Ti4Ru2CoCu (Amm2) by PET-OMat-S (machine-learned potential) => polycrystalline shear modulus in the Voigt-Reuss-Hill approximation 67.88 GPa, E_VRH 179.4 GPa, Voigt-Reuss-Hill Poisson ratio ν_VRH 0.322, isotropic aggregate VP 5.864 km s⁻¹, transverse acoustic velocity vT in polycrystalline form 3.007 km s⁻¹, ΘD (elastic) 413.4 K
Cd2Pb8Se3STe6 (Pm) by PET-OMAD-S (machine-learned potential) => polycrystalline shear modulus in the Voigt-Reuss-Hill approximation 7.95 GPa, E_VRH 21.72 GPa, Voigt-Reuss-Hill Poisson ratio ν_VRH 0.366, isotropic aggregate VP 2.249 km s⁻¹, transverse acoustic velocity vT in polycrystalline form 1.034 km s⁻¹, ΘD (elastic) 108.6 K
Cd2ZnC10N4O8H14Cl4 (P-1) by PET-OMat-S (machine-learned potential) => polycrystalline shear modulus in the Voigt-Reuss-Hill approximation 9.47 GPa, E_VRH 24.30 GPa, Voigt-Reuss-Hill Poisson ratio ν_VRH 0.283, isotropic aggregate VP 3.756 km s⁻¹, transverse acoustic velocity vT in polycrystalline form 2.066 km s⁻¹, ΘD (elastic) 291.1 K
Ti3Se (Cmcm) by MACE-MPA-0 (machine-learned potential) => polycrystalline shear modulus in the Voigt-Reuss-Hill approximation 51.89 GPa, E_VRH 138.4 GPa, Voigt-Reuss-Hill Poisson ratio ν_VRH 0.334, isotropic aggregate VP 6.083 km s⁻¹, transverse acoustic velocity vT in polycrystalline form 3.036 km s⁻¹, ΘD (elastic) 399.0 K
Ca4AgPd3Zn2 (C2) by PET-OMat-S (machine-learned potential) => polycrystalline shear modulus in the Voigt-Reuss-Hill approximation 22.01 GPa, E_VRH 58.09 GPa, Voigt-Reuss-Hill Poisson ratio ν_VRH 0.320, isotropic aggregate VP 3.953 km s⁻¹, transverse acoustic velocity vT in polycrystalline form 2.035 km s⁻¹, ΘD (elastic) 240.6 K
Ca2ZrTiN4 (P4mm) by DFT-r2SCAN => polycrystalline shear modulus in the Voigt-Reuss-Hill approximation 29.38 GPa, E_VRH 81.99 GPa, c11 154.4 GPa, c12 153.3 GPa, c13 88.99 GPa
AuPb (P63/mmc), on the lattice of AuSn by PET-OMat-S (machine-learned potential) => polycrystalline shear modulus in the Voigt-Reuss-Hill approximation 13.12 GPa, E_VRH 37.53 GPa, c11 98.87 GPa, c12 87.58 GPa, c13 81.86 GPa, c33 107.3 GPa
LaCeCu2Si2 (P-3m1) by SevenNet-0 (machine-learned potential) => polycrystalline shear modulus in the Voigt-Reuss-Hill approximation 26.76 GPa, E_VRH 72.59 GPa, c11 135.7 GPa, c12 76.85 GPa, c13 66.84 GPa, c33 90.28 GPa
Ba2SrSb2 (P-3m1) by PET-OMat-S (machine-learned potential) => polycrystalline shear modulus in the Voigt-Reuss-Hill approximation 10.35 GPa, E_VRH 27.36 GPa, c11 41.17 GPa, c12 23.23 GPa, c13 17.30 GPa, c33 34.58 GPa
Co5Ni3Mn2 (Amm2) by SevenNet-l3i5 (machine-learned potential) => polycrystalline shear modulus in the Voigt-Reuss-Hill approximation 91.39 GPa, E_VRH 238.9 GPa, Voigt-Reuss-Hill Poisson ratio ν_VRH 0.307, isotropic aggregate VP 6.031 km s⁻¹, transverse acoustic velocity vT in polycrystalline form 3.184 km s⁻¹, ΘD (elastic) 481.0 K
Cd5HgS5Se (Cm) by PET-OMat-S+D3(BJ) (machine-learned potential) => polycrystalline shear modulus in the Voigt-Reuss-Hill approximation 15.23 GPa, E_VRH 41.94 GPa, Voigt-Reuss-Hill Poisson ratio ν_VRH 0.376, isotropic aggregate VP 3.790 km s⁻¹, transverse acoustic velocity vT in polycrystalline form 1.687 km s⁻¹, ΘD (elastic) 191.6 K
MoAg2 (Immm) by EAM (force field) => polycrystalline shear modulus in the Voigt-Reuss-Hill approximation 33.52 GPa, E_VRH 91.91 GPa, Voigt-Reuss-Hill Poisson ratio ν_VRH 0.371, isotropic aggregate VP 4.051 km s⁻¹, transverse acoustic velocity vT in polycrystalline form 1.834 km s⁻¹, ΘD (elastic) 238.0 K
CaCo2O3 (Cmmm) by MACE-MPA-0 (machine-learned potential) (remark: doubtful: the cell is unstable against strain in DFT) => polycrystalline shear modulus in the Voigt-Reuss-Hill approximation 34.90 GPa, E_VRH 90.21 GPa, Voigt-Reuss-Hill Poisson ratio ν_VRH 0.292, isotropic aggregate VP 5.125 km s⁻¹, transverse acoustic velocity vT in polycrystalline form 2.775 km s⁻¹, ΘD (elastic) 396.4 K
PAsTe3 (P21/m) by PET-OMat-S (machine-learned potential) => polycrystalline shear modulus in the Voigt-Reuss-Hill approximation 10.86 GPa, E_VRH 28.76 GPa, Voigt-Reuss-Hill Poisson ratio ν_VRH 0.324, isotropic aggregate VP 2.744 km s⁻¹, transverse acoustic velocity vT in polycrystalline form 1.400 km s⁻¹, ΘD (elastic) 151.5 K
C17H15NS4 (P1) by rVV10 (remark: doubtful: the cell isn't fully relaxed) => polycrystalline shear modulus in the Voigt-Reuss-Hill approximation 4.96 GPa, E_VRH 13.01 GPa, Voigt-Reuss-Hill Poisson ratio ν_VRH 0.312
MgYRh2Ge2 (P-3m1) by MACE-MPA-0 (machine-learned potential) => polycrystalline shear modulus in the Voigt-Reuss-Hill approximation 51.96 GPa, E_VRH 132.9 GPa, c11 189.8 GPa, c12 73.90 GPa, c13 55.39 GPa, c33 159.6 GPa
CoTeCl (P21/m) by rev-vdW-DF2 => polycrystalline shear modulus in the Voigt-Reuss-Hill approximation 20.57 GPa, E_VRH 51.95 GPa, Voigt-Reuss-Hill Poisson ratio ν_VRH 0.263
TiNiAl6 (C2) by MACE-MPA-0 (machine-learned potential) => polycrystalline shear modulus in the Voigt-Reuss-Hill approximation 48.56 GPa, E_VRH 128.2 GPa, highest Gamma-point phonon wavenumber of the calculated cell 345.8 cm-1, relative energy vs. the C2/m ordering with 50% heteroatomic pairs -16.81 meV per atom, Voigt-Reuss-Hill Poisson ratio ν_VRH 0.320, isotropic aggregate VP 6.973 km s⁻¹
zinc telluride (ZnTe) (R3m) by DFT-PBEsol => polycrystalline shear modulus in the Voigt-Reuss-Hill approximation 23.87 GPa, E_VRH 61.80 GPa, c11 84.72 GPa, c12 36.74 GPa, c13 27.62 GPa; vs experimental value: ZnTe (F-43m): shear modulus = 23.4 GPa, Young's modulus = 61.1 GPa
Y3Ru2In (P4/mmm) by PET-OMat-S (machine-learned potential) => polycrystalline shear modulus in the Voigt-Reuss-Hill approximation 38.41 GPa, E_VRH 99.81 GPa, c11 155.9 GPa, c12 58.71 GPa, c13 49.83 GPa, c33 123.7 GPa
C4H6S4 (P21/c) by r²SCAN+D3(BJ) => polycrystalline shear modulus in the Voigt-Reuss-Hill approximation 5.93 GPa, E_VRH 15.29 GPa, Voigt-Reuss-Hill Poisson ratio ν_VRH 0.290
CdBeTiSe4 (I-4) by PET-MAD-S 1.6 (machine-learned potential) => polycrystalline shear modulus in the Voigt-Reuss-Hill approximation 15.98 GPa, E_VRH 41.44 GPa, c11 46.02 GPa, c12 22.54 GPa, c13 29.97 GPa, c33 53.17 GPa
Cs2SnBr4I2 (I4/mmm), on the lattice of Cs2SnCl4I2 by DFT-PBEsol => polycrystalline shear modulus in the Voigt-Reuss-Hill approximation 4.74 GPa, E_VRH 13.20 GPa, c11 27.39 GPa, c12 13.63 GPa, c13 19.96 GPa
EuAgTeF (P4/nmm) by DFT-PBEsol => polycrystalline shear modulus in the Voigt-Reuss-Hill approximation 23.73 GPa, E_VRH 62.44 GPa, c11 94.90 GPa, c12 39.43 GPa, c13 45.38 GPa, c33 64.75 GPa
La3CuPbSe7 (P63) by PET-OMat-S (machine-learned potential) => polycrystalline shear modulus in the Voigt-Reuss-Hill approximation 18.83 GPa, E_VRH 49.22 GPa, c11 76.92 GPa, c12 29.09 GPa, c13 34.65 GPa, c33 44.65 GPa
TaRuFeAl (F-43m) by optB88-vdW => polycrystalline shear modulus in the Voigt-Reuss-Hill approximation 125.2 GPa, E_VRH 318.2 GPa, c11 403.1 GPa, c12 144.8 GPa, c44 122.7 GPa
V3SnC (Cmcm) by PET-OMAD-S (machine-learned potential) => polycrystalline shear modulus in the Voigt-Reuss-Hill approximation 68.97 GPa, E_VRH 180.0 GPa, Voigt-Reuss-Hill Poisson ratio ν_VRH 0.305, isotropic aggregate VP 5.888 km s⁻¹, transverse acoustic velocity vT in polycrystalline form 3.120 km s⁻¹, ΘD (elastic) 438.3 K
Cs2InCl5 (P4/mmm) by PET-OMat-S (machine-learned potential) => polycrystalline shear modulus in the Voigt-Reuss-Hill approximation 4.81 GPa, E_VRH 12.39 GPa, c11 16.51 GPa, c12 1.82 GPa, c13 5.60 GPa, c33 36.61 GPa
WCo2Ni2Al5 (R3m) by PET-OMat-S (machine-learned potential) => polycrystalline shear modulus in the Voigt-Reuss-Hill approximation 56.81 GPa, E_VRH 152.6 GPa, c11 256.3 GPa, c12 106.0 GPa, c13 118.0 GPa, c33 257.9 GPa
Ba2SrMoO6 (Fm-3m) by PET-OMAD-S (machine-learned potential) => polycrystalline shear modulus in the Voigt-Reuss-Hill approximation 31.26 GPa, E_VRH 85.73 GPa, c11 235.3 GPa, c12 48.77 GPa, c44 11.80 GPa, Voigt-Reuss-Hill Poisson ratio ν_VRH 0.371
CaLaGaSi (Amm2) by PET-OMat-S (machine-learned potential) => polycrystalline shear modulus in the Voigt-Reuss-Hill approximation 30.38 GPa, E_VRH 76.31 GPa, Voigt-Reuss-Hill Poisson ratio ν_VRH 0.256, isotropic aggregate VP 4.592 km s⁻¹, transverse acoustic velocity vT in polycrystalline form 2.630 km s⁻¹, ΘD (elastic) 293.0 K
Co4AgCu (Amm2) by EAM (force field) => polycrystalline shear modulus in the Voigt-Reuss-Hill approximation 46.45 GPa, E_VRH 126.0 GPa, Voigt-Reuss-Hill Poisson ratio ν_VRH 0.356, isotropic aggregate VP 4.788 km s⁻¹, transverse acoustic velocity vT in polycrystalline form 2.261 km s⁻¹, ΘD (elastic) 327.3 K